DFT results

When Ge2Sn4Se5Te (P3m1) (-1.5% biaxial strain in the (11-20) plane) is calculated with PBEsol, the lowest Γ-point phonon frequency excluding acoustic modes (imaginary reported as negative) is 12.01 cm⁻¹. We ran PET-OMat-S (machine-learned potential) on In3GaAs4 (P-4m2) and found that its enthalpy of formation is -0.24 eV atom⁻¹. We ran HSE06 on Cu2CdSiTe2S2 (Fmm2) and found that its computed energy band gap is 1.19 eV. When SrYAuSe₃ (Cmcm) is calculated with PBEsol, the bulk modulus B_0 is 53 GPa. When WTi (Fd3̄m) is calculated with HSE06 (remark: doubtful), the avg. Fermi velocity v_F is 5.233 10⁵ m/s. When anti-CdI2-type Ta₂C (under +3.6% shear between [112̄0] and [11̄00]) is calculated with HSE06, the lowest Γ-point phonon frequency excluding acoustic modes (imaginary reported as negative) is 121.4 cm⁻¹. We ran CAM-B3LYP on CdZnSc₄O₈ (F4̄3m) and found that its computed energy band gap is 7.96 eV. We ran r2SCAN on BaInP (P3m1) and found that its average volume per atom is 31.5 Å^3/atom. When PbCd₂S₃ (Imm2) (+4.5% uniaxial deformation along [001], cell otherwise fixed) is calculated with HISS, the computed energy band gap is 2.74 eV. When MgScHf (I4mm) is calculated with LAK, the average volume per atom is 23.5 Å^3/atom. We ran PBEsol on rhombohedral BaTiO3 (R3m) (+1% biaxial strain in the (10-10) plane) (remark: without LO-TO splitting) and found that its highest phonon wavenumber at q = 0 (without LO–TO splitting) is 525 cm⁻¹. When unstrained BaTiO3 (R3m) is measured, the highest zone-centre phonon is 522 cm⁻¹ (single crystal, Raman scattering). We ran r2SCAN on Ga₃AlAsP₃ (Pm) and found that its average volume per atom is 20.9 Å^3/atom. We ran PBEsol on ZnS (P3m1) (ε_biax = +2% in the (112̄0) plane) and found that its static dielectric constant ε_0 is 9.3. Experiment gives unstrained ZnS (phase not stated) a static permittivity of 8.3 (bulk value). We ran r2SCAN on RbAuSeS (Pmc2₁) and found that its ρ is 5.753 g/cm3, its ⟨d_NN⟩ is 2.678 Å, its unit cell dimension a is 3.630 Å, its unit cell dimension b is 7.927 Å, its unit-cell parameter c is 7.893 Å and its avg. distance from S to its 2 NNs is 2.389 Å. When Zn₄SSe₃ (Cm) (ε_biax = -1% in the (001) plane) is calculated with r2SCAN, the energy relative to the unstrained structure is 1.450 meV per atom and the avg. in-plane stress (+ = tension) is -1.070 GPa. When Gd₃CuAg₂O₆ (C2/m) is calculated with r2SCAN, the reciprocal of the direction-averaged inverse hole effective mass is 2.091 mₑ, the Voigt–Reuss–Hill shear modulus is 29.03 GPa, the Young's modulus (Voigt–Reuss–Hill average) is 80.33 GPa, the Γ-point frequency of the computational cell's topmost phonon branch is 621.0 cm⁻¹, the largest single-site spin moment (m_max) is 6.909 μ_B and the excess enthalpy over a mechanical mixture of R3̄m GdCuO₂ and R3̄m GdAgO₂ is 12.61 meV per atom. When scheelite SrWO₄ (I4₁/a) (uniaxial strain ∥ [110]: -0.75%) is calculated with r2SCAN, the unit-cell parameter c is 11.96 Å, the ρ is 6.349 g/cm3, the ⟨d_NN⟩ is 1.917 Å, the shortest bond length from W to its first coordination sphere is 1.784 Å, the longest W–neighbour distance in the first coordination sphere is 1.786 Å and the average lateral strain is 0.227 %. Measurements on unstrained SrWO4 (scheelite type, I41/a) find a = 5.4, c = 11.91 Å. Measurements on unstrained SrWO4 (scheelite, I41/a) find a density of 6.35 g/cm³ (calculated from X-ray cell). We ran r2SCAN on BaYCuSe₃ (Cmcm) (ε_biax = -2% in the (001) plane) and found that its longest Se–neighbour distance in the first coordination sphere is 2.840 Å and its lattice strain perpendicular to the (001) planes is 1.014 %. We ran HSE06 on AgCd2GaSe4 (I-42m) and found that its computed energy band gap is 1.43 eV. When AgCd2GaSe4 (phase not stated) is measured, the band gap is 1.7 eV (293 K, approximate value). When Y6InAgZn4 (I4/mmm) is calculated with r2SCAN, the lowest Γ-point phonon frequency excluding acoustic modes (imaginary reported as negative) is 38.76 cm⁻¹. When Ba₆SiGeO₂ (Imm2) (under 2 GPa pressure) is calculated with SevenNet-l3i5 (machine-learned potential), the average volume per atom is 30.5 Å^3/atom. When Rh2ZnAl (Fm-3m) (+2% uniaxial strain along [001], other dimensions held) is calculated with HISS, the DOS near E_F (about ±0.2 eV) is 0.204 states/eV per atom, the avg. Fermi velocity v_F is 10.73 10⁵ m/s, the energy relative to the unstrained structure is 5.316 meV per atom and the σ (uniaxial, tension positive) is 6.447 GPa. When TiVC (P4/nmm) (in the unit cell of TiVN) is calculated with HSE06, the computed energy band gap is 0.00 eV. When MgZnTh₂N₄ (Pmm2) is calculated with r2SCAN, the computed energy band gap is 0.95 eV. We ran HSE06 on Zn3SnS4 (I-42m) and found that its computed energy band gap is 1.74 eV. We ran SevenNet-0 (machine-learned potential) on In₄NPAs₂ (R3m) (+2% uniaxial deformation along [11̄00], cell otherwise fixed) (remark: without LO-TO splitting) and found that its highest phonon wavenumber at q = 0 (without LO–TO splitting) is 461 cm⁻¹. We ran HSE06+D3(BJ) on Nb₄TeSe (Imma) and found that its computed energy band gap is 0.00 eV. We ran EV93 on LiBeAs (P63/mmc) and found that its DOS near E_F (about ±0.2 eV) is 0.104 states/eV per atom. We ran r2SCAN on In₅GaAs₃PSb₂ (P1) (ε_biax = +1.2% in the (010) plane) and found that its average volume per atom is 29.4 Å^3/atom. When Ag₃As₁₁ (Cm) is calculated with PET-OMat-S (machine-learned potential), the enthalpy of formation is 0.04 eV atom⁻¹. We ran HSE06 on Ti5NbC3 (P31m) and found that its computed energy band gap is 0.00 eV. We ran PBEsol on Li2PbSnS2Se2 (C2) and found that its computed energy band gap is 1.64 eV.